{"formula": "NaTaSb2O8", "sg": "Cmmm, No. 65", "xc": "r²SCAN", "atomic volume [Å³/atom]": 12}
{"formula": "RbNa2CeBr8", "sg": "P2/m, No. 10", "xc": "r²SCAN+rVV10", "atomic volume [Å³/atom]": 35}
{"formula": "C10H8BrS8", "sg": "C2/c", "xc": "r²SCAN+rVV10", "atomic volume [Å³/atom]": 14}
{"formula": "Sc9Al3N2", "sg": "P-3m1, No. 164", "xc": "r²SCAN", "atomic volume [Å³/atom]": 19}
{"formula": "Ti3VGa2", "sg": "Cmmm, No. 65", "xc": "r²SCAN", "atomic volume [Å³/atom]": 16}
{"formula": "CePt2B", "sg": "P6_222, No. 180", "xc": "r²SCAN", "atomic volume [Å³/atom]": 17, "observed": "volume 17.15 Å³/atom (diffraction)"}
{"formula": "Cs2HgBr4 (cesium tetrabromomercurate(II))", "sg": "P2_1/c, No. 14", "xc": "r²SCAN+rVV10", "atomic volume [Å³/atom]": 39, "observed": "volume 40.00 Å³/atom (213 K, diffraction)"}
{"formula": "Ac2CdRuO6", "sg": "P21/c", "xc": "r²SCAN", "atomic volume [Å³/atom]": 14}
{"formula": "Ba2YbSeO6", "sg": "Fm-3m", "xc": "r²SCAN", "atomic volume [Å³/atom]": 14}
{"formula": "Ba3OsN3", "sg": "P63/m", "xc": "r²SCAN", "atomic volume [Å³/atom]": 23}
{"formula": "MnNp3N6", "sg": "Cmc2_1, No. 36", "xc": "r²SCAN", "atomic volume [Å³/atom]": 14}
{"formula": "La3Pd2Si2N3", "sg": "I4/mmm, No. 139", "xc": "r²SCAN", "atomic volume [Å³/atom]": 17}
{"formula": "Rh8Zn", "sg": "I4/mmm, No. 139", "xc": "r²SCAN", "atomic volume [Å³/atom]": 14}
{"formula": "Ho3Co2Ge4", "sg": "C2/m, No. 12", "xc": "r²SCAN", "atomic volume [Å³/atom]": 18}
{"formula": "Th3SnC", "sg": "Cmcm, No. 63", "xc": "r²SCAN", "atomic volume [Å³/atom]": 26}
{"formula": "Au2RuF8", "sg": "P-1", "xc": "r²SCAN+rVV10", "atomic volume [Å³/atom]": 14}
{"formula": "Sc4RuIr3", "sg": "I4/mmm, No. 139", "xc": "r²SCAN", "atomic volume [Å³/atom]": 16}
{"formula": "CrAg2Au8", "sg": "P-1, No. 2", "xc": "r²SCAN", "atomic volume [Å³/atom]": 17}
{"formula": "Cu2MgTiS4", "sg": "I-42m", "xc": "r²SCAN", "atomic volume [Å³/atom]": 20}
{"formula": "SrCaSn", "sg": "Pnma", "xc": "r²SCAN", "atomic volume [Å³/atom]": 35, "observed": "volume 35.12 Å³/atom (diffraction)"}
{"formula": "Ca6Ag5", "sg": "Immm, No. 71", "xc": "r²SCAN", "atomic volume [Å³/atom]": 27}
{"formula": "YRh2Ga", "sg": "R-3m", "xc": "r²SCAN", "atomic volume [Å³/atom]": 17}
{"formula": "Sr(AsF6)2", "sg": "I-42d", "xc": "r²SCAN", "atomic volume [Å³/atom]": 17}
{"formula": "Zn2PaNpO8", "sg": "C2/m", "xc": "r²SCAN", "atomic volume [Å³/atom]": 13}